First-principles data

PBE+D3(BJ) predicts that CuScBr₄ (C2/m) has an atomic volume of 26.0 Å^3/atom. DFT-PBEsol gives HfTa₂C₂Si (P3̄m1) (under an applied pressure of 10 GPa) an atomic volume of 12.7 Å^3/atom. mBJ gives Mg3SeTe2 (P3m1) a direction-averaged hole mass mh (harmonic mean) of 0.603 m0. DFT-PBEsol gives M'-dysprosium tantalate ([010] axis strained uniaxially by -1%) (remark: not the ground state) a lattice parameter a of 5.133 Å, a unit cell dimension b of 5.380 Å, a cell length c of 5.314 Å, a crystal density of 9.292 g/cm3, a ⟨dNN⟩ of 1.982 Å and a shortest Ta–neighbor distance in the first coordination shell of 1.878 Å. As measured, DyTaO4 (P2/c) has a = 5.14 Å (on the paper's own axes). DFT (r2SCAN) gives ReO3-type molybdenum trioxide (Pm3̄m) (at the lattice parameters of ReO₃) (remark: doubtful: two programs disagree under PBEsol) a C11 of 641.7 GPa, a Poisson's ratio νH in the Hill approximation of 0.287 and a vL (polycrystal) of 9.713 km s⁻¹. DFT-PBEsol gives K2MgHfO4 (C2/m) a lattice parameter a of 12.23 Å, a unit cell dimension b of 3.194 Å, a cell length c of 5.533 Å, a crystal density of 5.358 g/cm3, a ⟨dNN⟩ of 2.241 Å and an angle β between the conventional lattice vectors a and c of 98.44 degrees. DFT-PBEsol gives high quartz (silica) (under biaxial strain of +1% in the (0001) plane) a calculated bandgap energy of 5.50 eV. In experiments on unstrained SiO2 (phase not stated), the band gap is 9.0 eV (300 K). r2SCAN+rVV10 predicts that HfSSe (C2/m) (under an applied pressure of 1.5 GPa) has an atomic volume of 22.9 Å^3/atom. PBEsol+D3 gives chalcopyrite lithium gallium selenide a conduction-band effective mass of 0.23 m0. DFT-PBEsol gives GaAl₂As₃ (P3m1) ((0001) biaxial strain, ε∥ = +1.5%, ε⊥ = 0) an energy difference ΔE with respect to the unstrained lattice of 5.486 meV atom⁻¹ and an average in-plane normal stress (+ tensile, − compressive) of 2.489 GPa. DFT (LDA) gives ZnCdW₂O₆ (R3) (under an applied pressure of 10 GPa) an atomic volume of 10.7 Å^3/atom. DFT-PBEsol gives Nb₂CN (Imma) an atomic volume of 10.8 Å^3/atom.